DFT results

Q: What does HSE12+SOC give for SrPtZn<sub>2</sub>Ga [Imm2]?
A: The density of states within about 0.2 eV of the Fermi energy is 0.354 states/eV per atom.

Task: estimate the r²SCAN+D3(BJ) result for In2SeS [Pmn21].
Answer: average electron effective mass 0.26 m₀

Task: estimate the r²SCAN+SOC result for LuPt<sub>2</sub>Al<sub>3</sub> [P6/mmm].
Answer: cell volume per atom 17 Å³/atom

Task: estimate the GGA-PBEsol result for RuCo<sub>2</sub>NiSi<sub>8</sub> [P4/mmm] (+1% biaxial strain in the (001) plane).
Answer: ρ(300 K) 40 μΩ·cm

Task: estimate the HSE result for Pt<sub>3</sub>Ag<sub>2</sub>Cu [P-3m1] (remark: without LO-TO splitting).
Answer: highest phonon wavenumber at q = 0 (without LO–TO splitting) 229 cm⁻¹

Task: estimate the r²SCAN result for V<sub>2</sub>MoO<sub>8</sub> [Cmm2] (+1% uniaxial strain along [100]).
Answer: longest Mo–neighbour distance in the first coordination sphere 1.899 Å and mean transverse normal strain -0.444 %

Task: estimate the optPBE-vdW result for BaAu<sub>2</sub>Si<sub>2</sub> [I4/mmm].
Answer: density of states within about 0.2 eV of the Fermi energy 0.388 states/eV per atom, Hill shear modulus 34.27 GPa, aggregate Young's modulus Y (VRH) 89.07 GPa, single-crystal elastic constant C11 105.0 GPa, single-crystal elastic constant C12 51.76 GPa and single-crystal elastic constant C13 59.23 GPa

Task: estimate the WC result for CaCd<sub>2</sub>Al<sub>2</sub>Se<sub>6</sub> [P1].
Answer: direction-averaged hole mass m<sub>h</sub> (harmonic mean) 1.222 m₀

Q: What does r²SCAN give for ScLiS<sub>2</sub> [R3m]?
A: The lowest optical phonon frequency at Γ (imaginary shown as negative) is 132.9 cm⁻¹, the average ε<sub>∞</sub> is 5.401, the mean long-wavelength refractive index is 2.324 and the double refraction (n<sub>e</sub> − n<sub>o</sub>) is -0.422.

Q: What does RS-DDH give for half-Heusler TaIrGe (on the lattice of TaIrSi)?
A: The calculated band gap is 1.3 eV.
Measurements on unstrained TaIrGe (cubic half-Heusler (LiAlSi-type), F-43m) find a band gap of 1.64 eV (ceramic, 300 K, UV-vis diffuse reflectance).

Q: What does HSE06+BSE give for CsRbAs<sub>2</sub>F<sub>8</sub> [C2]?
A: The ground-state direct-exciton binding energy is 2.210 eV, the E<sub>opt</sub> (first bright exciton) is 4.052 eV and the refractive index at 589 nm including excitonic effects is 1.606.

Task: estimate the HSE12 result for BeZn3TeS3 [R3m].
Answer: lowest optical phonon frequency at Γ (imaginary shown as negative) 82.44 cm⁻¹

Q: What does r²SCAN give for NbW5 [P-3m1]?
A: The bulk resistivity × MFP, c direction is 9.383 10⁻¹⁶ Ω m².

Task: estimate the PET-OMAD-S (machine-learned potential) result for SrSnO<sub>3</sub> [Cmcm].
Answer: Hill shear modulus 68.68 GPa, aggregate Young's modulus Y (VRH) 175.5 GPa, Voigt-Reuss-Hill Poisson ratio ν<sub>VRH</sub> 0.278, polycrystalline longitudinal sound velocity 5.899 km s⁻¹, polycrystalline transverse sound velocity 3.272 km s⁻¹ and Debye temperature from elastic constants 459.5 K

Task: estimate the r²SCAN+rVV10 result for CaLa2Cu [R-3m].
Answer: calculated band gap 0.0 eV

Task: estimate the GGA-PBEsol result for La<sub>3</sub>YO<sub>6</sub> [P3m1].
Answer: lowest optical phonon frequency at Γ (imaginary shown as negative) 65.78 cm⁻¹, average lattice thermal conductivity at 300 K 2.727 W/m-K, κ<sub>L</sub> perpendicular to c at 300 K 2.824 W/m-K, c-axis phonon thermal conductivity κ<sub>ph</sub> at T = 300 K 2.534 W/m-K and orientation-averaged phonon thermal conductivity at 300 K for isotopically pure material 2.728 W/m-K